Simulation summary

Q: What does WC give for Rb2NbI6 in Fm-3m, no. 225?
A: The atomic volume is 40.1 Å3/atom.

Q: What does DFT (PBEsol) give for Ti3Ru2Pt in P4/mmm, no. 123?
A: The atomic volume is 14.5 Å3/atom.

Q: What does r2SCAN+rVV10 give for YTaO4 in Pmn21?
A: The atomic volume is 12.5 Å3/atom.
As measured, YTaO4 (P2/c) has a volume of 12.21 Å³/atom (diffraction).

Task: estimate the rVV10 result for MnCoO4 in C2/m, no. 12 (remark: doubtful).
Answer: atomic volume 10.2 Å3/atom

Task: estimate the r2SCAN+rVV10 result for CaCu3Ge4O12 in Im-3.
Answer: atomic volume 9.3 Å3/atom

Q: What does r2SCAN+D3(BJ)-ATM give for Ta2NbMo13 in P4/mmm?
A: The atomic volume is 15.9 Å3/atom.

Task: estimate the PET-OMAD-S (machine-learned potential) result for TaPd3 in Pmmn, no. 59.
Answer: atomic volume 14.9 Å3/atom
As measured, TaPd3 (I4/mmm) has a volume of 15.01 Å³/atom (diffraction).

Task: estimate the r2SCAN meta-GGA result for Nb4Ru4C3N in I4mm, no. 107.
Answer: atomic volume 12.2 Å3/atom